Computed values

DFT-r2SCAN predicts that AsBe2P3Sn2 [No. 5] has a volume per atom of 20 Å³/atom.

r²SCAN+D3(BJ) predicts that carbon dioxide phase III (+1.5% biaxial strain in the (010) plane) has a volume per atom of 14 Å³/atom. Experiment gives unstrained CO2 (Pa-3) a volume of 14.82 Å³/atom (150 K, diffraction).

DFT-HSE06 gives tetragonal calcium titanium oxide perovskite (+2.4% uniaxial strain along [100]) a volume per atom of 11 Å³/atom. Experiment gives unstrained CaTiO3 (I4/mcm) a volume of 11.76 Å³/atom (298 K, diffraction).

MACE-MPA-0 (machine-learned potential) gives GaMgNiO4 [No. 74] a volume per atom of 10 Å³/atom.

DFT-r2SCAN predicts that Hg2Pb2SnTe5 [No. 160] has a volume per atom of 32 Å³/atom.

DFT-r2SCAN gives FeSi-type chromium monosilicide (-3% uniaxial strain along [110]) a volume per atom of 12 Å³/atom. As measured, unstrained CrSi (P213) has a volume of 12.33 Å³/atom (diffraction).

DFT-r2SCAN predicts that AlAs3In4Sb2 [No. 44] has a volume per atom of 30 Å³/atom.

r²SCAN+rVV10 predicts that Mo3Pt4Co [Cmm2] has a volume per atom of 15 Å³/atom.

DFT-r2SCAN predicts that Ga4Mg3Pt2 [No. 12] has a volume per atom of 17 Å³/atom.

DFT-r2SCAN predicts that β-NiZn [No. 221] has a volume per atom of 12 Å³/atom. Experimentally, it has a volume of 12.30 Å³/atom (diffraction).

DFT-r2SCAN gives SSc3 [No. 63] (-1.5% uniaxial strain along [010]) a volume per atom of 20 Å³/atom.

DFT-r2SCAN gives AuS3SnY [No. 63] a volume per atom of 24 Å³/atom.